Calculations on ordered PtSi0.25Ge0.75 (space group Pm) with r2SCAN yield a length of lattice vector a of 5.746 Å, a b lattice parameter of 3.675 Å, a unit cell dimension c of 6.103 Å, a D_calc of 13.22 g/cm^3, a mean nearest-neighbour distance of 2.462 Å and an interaxial angle β in the conventional cell of 90.16 °.
With r2SCAN+D3(BJ), we obtain for ordered MoReS0.5Se3.5 (space group P3m1) (at 4 gigapascals) a length of lattice vector a of 3.232 Å, a unit cell dimension c of 24.67 Å, a D_calc of 8.551 g/cm^3, a mean nearest-neighbour distance of 2.487 Å, a minimum distance from Re to its nearest neighbors of 2.491 Å and a d_max from Re to its first coordination shell of 2.518 Å.
Calculations on the rhodium lead germanide Rh6PbGe (space group P-6m2) with PBE yield a length of lattice vector a of 5.642 Å, a unit cell dimension c of 4.462 Å, a D_calc of 12.11 g/cm^3 and a mean nearest-neighbour distance of 2.736 Å.
Measurements on O2Si (amorphous, fused quartz glass) find a density of 2.2 g/cm³ (293 K). With PBE, we obtain for O2Si (space group I41/amd) a length of lattice vector a of 3.525 Å, a unit cell dimension c of 8.534 Å, a D_calc of 3.763 g/cm^3, a mean nearest-neighbour distance of 1.773 Å, a minimum distance from Si to its nearest neighbors of 1.773 Å and a d_max from Si to its first coordination shell of 1.799 Å.
Calculations on ordered ZnSe0.5Te0.5 (space group R3m) with PBEsol yield a length of lattice vector a of 4.145 Å, a unit cell dimension c of 20.29 Å, a D_calc of 5.567 g/cm^3 and a mean nearest-neighbour distance of 2.490 Å.
With PBEsol, we obtain for the scandium vanadium gallium arsenide ScVGaAs (space group Pmn21) (at 8 gigapascals) a length of lattice vector a of 3.661 Å, a b lattice parameter of 6.563 Å, a unit cell dimension c of 5.066 Å, a D_calc of 6.563 g/cm^3, a mean nearest-neighbour distance of 2.511 Å and a minimum distance from As to its nearest neighbors of 2.506 Å.
Calculations on BaSnO2S (space group P4/mmm) (at 10 GPa) with PBE yield a length of lattice vector a of 4.172 Å, a unit cell dimension c of 4.854 Å, a D_calc of 6.292 g/cm^3, a mean nearest-neighbour distance of 2.327 Å, a minimum distance from O to its nearest neighbors of 2.086 Å and a d_max from O to its first coordination shell of 2.086 Å.
As measured, CaCuO2 (P4/mmm) has a = 3.85, c = 3.16 Å (tetragonal). With PBEsol, we obtain for infinite-layer CaCuO2 a length of lattice vector a of 3.825 Å, a unit cell dimension c of 3.152 Å, a D_calc of 4.885 g/cm^3 and a mean nearest-neighbour distance of 2.054 Å.
In experiments on unstrained CoB (orthorhombic, Pnma), the density is 7.32 g/cm³. With PBE, we obtain for CoB (space group Cmcm) (+1.2% uniaxial strain along [100]) a length of lattice vector a of 2.895 Å, a b lattice parameter of 7.170 Å, a unit cell dimension c of 3.022 Å, a D_calc of 7.385 g/cm^3, a mean nearest-neighbour distance of 1.952 Å and a minimum distance from B to its nearest neighbors of 1.833 Å.
Experimentally, unstrained KMgSb (P4/nmm) has a = 4.812, c = 8.202 Å. Calculations on the potassium magnesium antimonide KMgSb (space group P4/nmm) (-4.5% equibiaxial strain in (110)) with LDA yield a length of lattice vector a of 4.685 Å, a unit cell dimension c of 7.686 Å, a D_calc of 3.655 g/cm^3, a mean nearest-neighbour distance of 3.017 Å, a minimum distance from Mg to its nearest neighbors of 2.845 Å and a d_max from Mg to its first coordination shell of 2.845 Å.
Experimentally, V (Im-3m) has a = 3.03 Å (bcc) and a density of 5.96 g/cm³ (bcc, 298 K). With PBE, we obtain for bcc V a length of lattice vector a of 2.997 Å, a D_calc of 6.286 g/cm^3 and a mean nearest-neighbour distance of 2.595 Å.
With PBEsol, we obtain for Heusler GeNi2Zn (at 3 gigapascals) a length of lattice vector a of 5.697 Å, a D_calc of 9.175 g/cm^3, a mean nearest-neighbour distance of 2.467 Å, a minimum distance from Ge to its nearest neighbors of 2.467 Å, a d_max from Ge to its first coordination shell of 2.467 Å and a relative volume variation of -1.605 %.